First-principles data

Calculations on TaV2Si3C6 (P3m1) with PET-MAD-S 1.6 (machine-learned potential) (remark: without LO-TO splitting) yield a maximum zone-center phonon frequency (no LO-TO splitting) of 860 cm^-1.
Calculations on monoclinic MgZnO$_2$ (magnesium zinc oxide) (#8) with PBEsol+D3(BJ) yield an average volume per atom of 12 Å³/atom.
With MACE-MPA-0 (machine-learned potential), we obtain for IrCo2Si6 (P-3m1) a wavenumber of the lowest-lying optical phonon at the Brillouin zone centre (negative if imaginary) of 71.95 cm^-1.
Calculations on tetragonal GeBi$_2$Te$_4$ (#119) with PET-MAD-S 1.6 (machine-learned potential) yield an average volume per atom of 34 Å³/atom. As measured, GeBi2Te4 (R-3m) has a volume of 29.61 Å³/atom (diffraction).
Calculations on trigonal Sn$_2$S$_3$Se (#156) (+1.5% biaxial strain in the (0001) plane, other dimensions held) with LDA yield a calculated smallest direct gap of 0.839 eV.
With HSE06, we obtain for orthorhombic Y$_3$ScIn$_2$N$_6$ (yttrium scandium indium nitride) (#47) (+3% biaxial strain in the (001) plane, other dimensions held) a calculated bandgap of 1.0 eV.
Calculations on rhombohedral NaInF$_4$ (sodium indium fluoride) (#166) with PBE yield a hole eff. mass (directional harmonic avg.) of 4.535 m0, a shear modulus (VRH average) of 22.42 GPa, a Young's modulus E in the Hill approximation of 59.27 GPa, a single-crystal elastic constant C11 of 105.0 GPa and a single-crystal elastic constant C12 of 61.02 GPa.
Calculations on γ-P$_3$N$_5$ (-1.2% biaxial strain in the (001) plane) with rSCAN yield a conduction-band effective mass of 0.92 m0.
With PBE, we obtain for tetragonal ZnGa$_2$Se$_4$ (zinc gallium selenide) (#82) (on the lattice of CdGa2Se4) a hole eff. mass (directional harmonic avg.) of 0.351 m0.
Calculations on Na2TaNbO6 (Fm-3m) (-1% uniaxial strain along [110]) with HSE06@PBE yield a calculated bandgap of 3.8 eV.
With LDA, we obtain for a two-dimensional crystal of Ge$_2$SeTe (+1% uniaxial strain in its plane, at right angles to a shortest lattice vector) an electron affinity (EA) of 3.8 eV.
Calculations on α-LiH$_2$N (at 6 GPa) with GLLB-SC yield a calculated smallest direct gap of 7.208 eV.
Calculations on Nb₃ReS₄Se₄ (P3m1) (P = 4 GPa) with PBE+D3(BJ) yield an average volume per atom of 18 Å³/atom.
Calculations on tetragonal PtZnSeTe (#123) (+2.4% uniaxial strain along [110]) with PET-MAD-S 1.6 (machine-learned potential) yield an average volume per atom of 21 Å³/atom.
With r2SCAN+rVV10, we obtain for trigonal Te (-4.5% uniaxial strain along [1-100]) an average volume per atom of 34 Å³/atom. In experiments on unstrained Te (P3121), the volume is 33.94 Å³/atom (diffraction).
Calculations on rhombohedral Ba$_2$BiTaO$_6$ (-1% uniaxial strain along [1-100]) with PBE (remark: doubtful: the cells may differ in a second way, such as a distortion that only some of them made, so their differences needn't come from the stated change) yield a c of 14.93 Å, a ρ$_{calc}$ of 7.836 g/cm3, an average nearest-neighbor distance of 2.185 Å, a shortest Bi–X distance (X in the first shell) of 2.366 Å, a maximum distance from Bi to its first-shell neighbors of 2.373 Å and a strain averaged over the two transverse directions of 0.472 %.
Calculations on Nb2CuCo (P4/mmm) (-3% uniaxial strain along [110]) with PBE yield a DOS near E$_F$ (about ±0.4 eV) of 0.955 states/eV per atom, a largest atomic spin magnetic moment of 0.659 μB, a strain energy per atom of 1.445 meV atom⁻¹ and a uniaxial stress (tension positive) of -1.067 GPa.
Calculations on orthorhombic Mn$_2$Bi$_2$Pb$_4$O$_{13}$ (manganese bismuth lead oxide) (#44) with r2SCAN yield a largest atomic spin magnetic moment of 2.920 μB.
Calculations on hexagonal CuO (copper oxide) (#194) (+3% biaxial strain in the (0001) plane) with PBEsol+D3(BJ) (remark: doubtful) yield a DOS near E$_F$ (about ±0.4 eV) of 1.057 states/eV per atom.
With PET-MAD-S 1.6 (machine-learned potential), we obtain for InGaAlN3 (P3m1) a single-crystal elastic constant C44 of 71.03 GPa, a Hill-averaged Poisson ratio of 0.288, an estimated Vickers hardness (empirical correlation) of 13.21 GPa, a longitudinal sound velocity v$_l$ (polycrystalline) of 7.208 km/s, a transverse sound velocity v$_t$ of the polycrystalline aggregate of 3.932 km/s and an elastic-constant Debye temperature T$_D$ of 564.0 K.
With PBE, we obtain for hexagonal LiCo$_6$B$_4$ (lithium cobalt boride) (#187) (on the lattice of LiCo6P4) an average nearest-neighbor distance of 2.205 Å and a first-shell ⟨d⟩ at the B site of 2.153 Å.
With PBEsol, we obtain for Ca2VN3 (C2/c) (at 4 GPa) a calculated bandgap of 1.7 eV.
Calculations on monoclinic GaAlO$_3$ (-3% biaxial strain in the (001) plane, other dimensions held) with AM05 yield a calculated smallest direct gap of 4.081 eV. In experiments on GaAlO3 (alloy, R-3c), the band gap is 6.45 eV (film, XPS energy-loss onset).
With PBEsol, we obtain for hexagonal La-In-Ga compound LaInGa (#187) (-0.75% biaxial strain in the (10-10) plane) an average volume per atom of 25 Å³/atom.
Calculations on cubic SiC$_7$ (#215) (+2.4% biaxial strain in the (001) plane) with PET-OMat-S (machine-learned potential) (remark: without LO-TO splitting) yield a maximum zone-center phonon frequency (no LO-TO splitting) of 1160 cm^-1.
Calculations on monoclinic Sb$_6$S$_2$Se$_3$Te$_4$ (#8) with PBE+D3(BJ) yield a unit-cell parameter a of 21.22 Å, a cell parameter along the b axis of 4.097 Å, a c of 9.838 Å, a ρ$_{calc}$ of 6.144 g/cm3, an average nearest-neighbor distance of 2.867 Å and an angle between the a and c axes of the conventional cell of 103.0 degrees.
Calculations on orthorhombic MgCd$_2$ZnSe$_4$ (magnesium cadmium zinc selenide) (#38) (-3.6% uniaxial strain along [100], other dimensions held) with PBEsol (remark: without LO-TO splitting) yield a maximum zone-center phonon frequency (no LO-TO splitting) of 306 cm^-1.
Calculations on tetragonal Ag$_2$PbSnTe$_4$ (silver lead tin telluride) (#82) with PBE yield an average volume per atom of 38 Å³/atom.
Calculations on cubic Mn-Li compound MnLi (#221) with LDA (remark: not the ground state) yield a total magnetic moment per atom of 1.8 Bohr magnetons per atom.
With PBE, we obtain for orthorhombic Cd$_2$Hg$_3$Se$_2$Te$_3$ (#44) (-3% biaxial strain in the (001) plane) an average volume per atom of 34 Å³/atom.
With PBE+D3(BJ), we obtain for monoclinic NbMoS$_4$ (niobium molybdenum sulfide) (#6) a ΔH$_f$ of -1.1 eV/atom.
Calculations on monoclinic In$_6$S$_7$ (indium sulfide) (#11) (on the lattice of In6Se7) with PBE yield a calculated bandgap of 0.6 eV. Experiment gives unstrained In6S7 (P21/m) a band gap of 0.64 eV (single crystal, electrical conductivity and Hall coefficient against temperature).